Simulation summary

With r²SCAN+D3(BJ), we obtain for Sn₅MgO₆ (P4mm, tetragonal) (biaxially strained by +0.75% in the (001) plane) a calculated E_g of 0.68 eV.
With PBEsol, we obtain for Sb₃GaP₄ (Cm, monoclinic) (in the In₃GaP₄ lattice) an average nearest-neighbour interatomic distance of 2.412 Å and an average of the 4 shortest interatomic distances from the Sb site of 2.750 Å.
Measurements on Ga2AlN3 (alloy, P63mc) find a band gap of 4.09 eV (film, photoluminescence peak). Calculations on Ga2AlN3 (C2/c) (on the lattice of Sc2AlN3) with PBEsol yield a calculated E_g of 0.52 eV.
With PBEsol, we obtain for a freestanding sheet of Re₂S₃Se an electronic density of states near the Fermi level (within about 0.2 eV) of 0.250 states/eV per atom.
With PBEsol, we obtain for a freestanding sheet of CdCl₂ (both in-plane lattice constants changed by +2%) an average nearest-neighbour interatomic distance of 2.642 Å, a distance between the outermost atomic planes of 2.777 Å, a shortest Cl–X distance (X in the first shell) of 2.642 Å and a longest Cl–neighbour distance in the first coordination sphere of 2.642 Å.
With MACE-MPA-0 (machine-learned potential), we obtain for Co₂NiSi₆ (P-3m1, trigonal) a formation energy of -0.46 eV/atom.
Calculations on In₃GaO₆ (R3, rhombohedral) (biaxially strained by +1.2% in the (0001) plane) with PBE yield an a-axis length of 5.514 Å, a c-axis length of 14.28 Å, a volumetric mass density of 6.760 g cm⁻³, an average nearest-neighbour interatomic distance of 2.086 Å, a shortest O–X distance (X in the first shell) of 2.006 Å and a longest O–neighbour distance in the first coordination sphere of 2.323 Å.
Calculations on Mn₂HgTe₃ (I-4m2, tetragonal) with PBEsol (remark: not the ground state; doubtful) yield an electronic density of states near the Fermi level (within about 0.2 eV) of 0.283 states/eV per atom and a spin polarization near E_F of -30.90 %.
Calculations on Ge₂SiC (P-4m2, tetragonal) (biaxially strained by -2% in the (100) plane) with PET-MAD-S 1.6 (machine-learned potential) yield a V/N of 15.9 Å³/atom.
With r2SCAN, we obtain for PbLa₂ZrO₆ (P2₁/c, monoclinic) a m_e* of 0.75 m_0.
With PBE+U, we obtain for La₃Fe₅GeO₁₄ (P3, trigonal) a V/N of 13.5 Å³/atom.
Calculations on RhSn (P63/mmc) with optB88-vdW yield a Fermi-level density of states of 0.358 states/eV per atom and an average v_F of 7.969 10⁵ m/s.
With PBE+D3(BJ), we obtain for ZrTe₂ (P-3m1, trigonal) (biaxially strained by +1.5% in the (0001) plane) (remark: without LO-TO splitting) a highest phonon wavenumber at q = 0 (without LO–TO splitting) of 219 cm^-1.
With PET-OMat-S (machine-learned potential), we obtain for PtCu₂Co₂ (R3m, rhombohedral) a V/N of 12.5 Å³/atom.
With r2SCAN, we obtain for PbGe9 (R3m) an electronic density of states near the Fermi level (within about 0.2 eV) of 0.074 states/eV per atom.
Calculations on Pd₂PSb₂I (P2₁, monoclinic) with vdW-DF yield a calculated E_g of 0.00 eV.
Calculations on Sr₂Pd₅Cd₅ (P-6m2, hexagonal) (biaxially strained by +1.2% in the (0001) plane) with PBE yield an electronic density of states near the Fermi level (within about 0.4 eV) of 0.416 states/eV per atom, a strain energy of 1.974 meV atom⁻¹ and an average in-plane stress (tensile positive) of 1.229 GPa.
With r2SCAN, we obtain for Sc2PbHfO6 (Pmn21) a m_e* of 2.89 m_0.
Calculations on Fe₂Ni (P-3m1, trigonal) (biaxially strained by -1% in the (0001) plane) with PET-OMat-S (machine-learned potential) yield a V/N of 11.3 Å³/atom.
With r2SCAN, we obtain for half-Heusler ScNiBi (F-43m, cubic) a VRH Poisson's ratio of 0.246, a longitudinal sound speed in the polycrystalline material of 4.550 km/s, a transverse wave speed c_T in a polycrystalline solid of 2.640 km/s and a θ_D from the mean sound velocity of 321.0 K.
As measured, Pd3Fe (Pm-3m) has a = 3.851 Å (cP4, L1_2 type). With PBEsol, we obtain for L12 Pd₃Fe an a-axis length of 3.825 Å, a volumetric mass density of 11.13 g cm⁻³, an average nearest-neighbour interatomic distance of 2.705 Å, a shortest Pd–X distance (X in the first shell) of 2.705 Å and a longest Pd–neighbour distance in the first coordination sphere of 2.705 Å.
Calculations on PrNi₂Sb₂ (I4/mmm, tetragonal) with PBE (remark: not the ground state) yield an a-axis length of 4.358 Å, a c-axis length of 10.85 Å, a volumetric mass density of 8.092 g cm⁻³ and an average nearest-neighbour interatomic distance of 2.690 Å.
Calculations on L12 TiCo₃ with PBEsol (remark: doubtful) yield a total magnetic moment per atom of 0.59 Bohr magnetons per atom.
With RPBE, we obtain for CoFe (Pm-3m, cubic) (+3% [111] uniaxial strain) (remark: doubtful) an average v_F of 3.866 10⁵ m/s.